With DFT-HSE06, we obtain for orthorhombic BaHfO7Ti2 (Imma) (pressurized to 12 GPa) a theoretical band gap of 4.22 eV. With r2SCAN+rVV10, we obtain for tetragonal Fe2HfO6Sr (P4/mmm) a theoretical band gap of 0.00 eV. With DFT-PBE, we obtain for rock-salt HRb (Fm-3m) an electron effective mass of 0.47 m_e. With DFT-r2SCAN, we obtain for tetragonal MoS6V2 (P4_2/mnm) a density of states within about 0.4 eV of the Fermi level of 0.704 states/eV per atom. With DFT-PBEsol, we obtain for trigonal CuO2Zn (P3m1) (+3.38% shear deformation between [1-100] and [0001]) a density of states within about 0.4 eV of the Fermi level of 0.696 states/eV per atom, an energy relative to the unstrained cell of 0.891 meV/atom and a shear stress of 0.740 GPa. Calculations on cubic BrLi (Pm-3m) with PBE0@PBE yield a theoretical smallest direct gap of 5.593 eV. As measured, BrLi (Fm-3m) has a band gap of 7.6 eV. Calculations on tetragonal MoNi (P4/mmm) with SevenNet-l3i5 (machine-learned potential) yield a shear modulus (Hill average) of 57.19 GPa and a Young's modulus (Hill average) of 160.7 GPa. Calculations on tetragonal GaN2Sc (P4/mmm) with DFT-PBEsol (remark: without LO-TO splitting) yield a highest zone-center phonon of 550 cm-1.